Calculated properties

[HSE06+D3] indium selenide chloride (Pmmn): mean atomic volume = 24.9 A^3/atom
[HSE06+D3] ordered Hg0.5Zn0.5S (P-4m2): mean atomic volume = 21.9 A^3/atom
[r2SCAN+rVV10] Ba2TeO5 (Pnma): mean atomic volume = 15.3 A^3/atom
[r2SCAN+rVV10] BaIn2I6 (R3): mean atomic volume = 46.3 A^3/atom
[r2SCAN] Al2SiS (I-42d): mean atomic volume = 21.6 A^3/atom
[HSE06] Li5AlO4 (Pmmn): mean atomic volume = 9.2 A^3/atom [experiment: volume 9.36 Å³/atom (diffraction)]
[r2SCAN] BiAsS3 (Pnma): mean atomic volume = 25.3 A^3/atom
[r2SCAN] Sr3Zn2As4 (C2/m): mean atomic volume = 25.0 A^3/atom
[r2SCAN] Al8SiO14 (Cm): mean atomic volume = 9.6 A^3/atom
[r2SCAN] stannite CZGSe: mean atomic volume = 21.8 A^3/atom [experiment: volume 21.73 Å³/atom (diffraction)]
[r2SCAN] ScInTe2 (R-3m): mean atomic volume = 30.8 A^3/atom
[HSE06] CsPt2S3 (R-3m): mean atomic volume = 26.1 A^3/atom
[r2SCAN] PrZnGa3 (I4mm): mean atomic volume = 19.4 A^3/atom
[PBEsol] Sc2AgSi2 (P4/mbm): mean atomic volume = 17.3 A^3/atom
[r2SCAN] ordered Mg0.8Cd0.2S (R3m): mean atomic volume = 23.2 A^3/atom
[r2SCAN] Ca2CdO3 (P-3m1): mean atomic volume = 13.5 A^3/atom
[r2SCAN] Cr3B4 (Immm), no spin: mean atomic volume = 7.8 A^3/atom [experiment: Cr3B4 (Immm): volume 8.20 Å³/atom (diffraction)]
[r2SCAN] CaLu2O4 (Pnma): mean atomic volume = 13.2 A^3/atom [experiment: volume 13.29 Å³/atom (diffraction)]
[r2SCAN] WRu4Ga3 (R-3m): mean atomic volume = 13.8 A^3/atom
[r2SCAN] Ti5Al2Sn (I4/mmm): mean atomic volume = 17.1 A^3/atom
[r2SCAN+D4] silicon monotelluride (Cmc21): mean atomic volume = 29.0 A^3/atom
[r2SCAN+rVV10] Er5Co2Te2 (Cmcm): mean atomic volume = 23.6 A^3/atom
[vdW-DF3-opt2] Ge3Te4 (R-3m): mean atomic volume = 27.4 A^3/atom
[HSE06+D3] CuHgInTe3 (C2221): mean atomic volume = 30.4 A^3/atom
[rev-vdW-DF2] HCFC-31 (P21): mean atomic volume = 13.4 A^3/atom [experiment: volume 13.39 Å³/atom (30 K, diffraction)]
[r2SCAN] LiAgGa (P-6m2): mean atomic volume = 16.4 A^3/atom
[r2SCAN] TiVC (I-42d): mean atomic volume = 12.0 A^3/atom
[r2SCAN] Ag6Zn7 (R-3m): mean atomic volume = 15.4 A^3/atom
[r2SCAN+rVV10] ordered CdSe0.75S0.25 (Pmm2): mean atomic volume = 27.5 A^3/atom
[HSE06+D3] Ga3SiCN3 (Pm): mean atomic volume = 10.8 A^3/atom
[r2SCAN] NaSm3Ti2Sb2O14 (P2/c): mean atomic volume = 12.5 A^3/atom
[r2SCAN] Hf6CoSb2 (P-62m): mean atomic volume = 20.3 A^3/atom